Calculated properties

MoSn3Te8 (P3m1) / HSE12 (remark: doubtful) / largest local spin magnetic moment μ_spin 2.548 μB
Ba5OSSb2 (P4/mmm) / MACE-MPA-0 (machine-learned potential) / E_f -1.59 eV per atom
Fe4ReV (F-43m), biaxial ε∥ = +2%, (001) plane / DFT (LDA) / electronic density of states near the Fermi level (within about 0.2 eV) 1.349 states/eV per atom / DOS spin polarization near EF 25.82 % / largest local spin magnetic moment μ_spin 0.872 μB / magnetocrystalline anisotropy energy E_MCA (positive favors an easy axis) 0.001 meV per atom / MCA energy density (+ easy axis, − easy plane) 0.018 MJ/m³ / orbital magnetic moment μL of the most magnetic species 0.024 μB
S (sulfur) (I4/mmm) / HSE06+D3(BJ) / atomic volume 21.1 Å^3/atom [experimental value: S (Fddd): volume = 25.32 Å³/atom (diffraction)]